Computed values

With DFT (r2SCAN), we obtain for CsNaPdSe2 [Imm2] a computed smallest direct gap of 1.616 eV. Calculations on NaAg2AlF6 [Fm-3m] with TASK yield a computed smallest direct gap of 4.626 eV. With DD-r2SCANH, we obtain for C8H5ClN4 [P-1] (-0.5% biaxial strain in the (001) plane) a computed smallest direct gap of 5.348 eV. When unstrained YTaO4 (C2/c) is measured, the band gap is 5.0 eV (transmittance). With hybrid DFT (HSE06), we obtain for YTaO4 [Cmc21] (+3% uniaxial strain along [001]) a computed smallest direct gap of 5.258 eV. Calculations on SrHfTeO6 [P312] with PBE0 yield a computed smallest direct gap of 5.576 eV. Calculations on C16H10HgN4S4 [C2] with r2SCAN+rVV10 yield a computed smallest direct gap of 2.797 eV. Calculations on Hg2Cd2SeTe3 [P3m1] with hybrid DFT (HSE06) yield a computed smallest direct gap of 0.257 eV. Calculations on HgSc4As4Se [R3m] with hybrid DFT (HSE06) yield a computed smallest direct gap of 2.240 eV.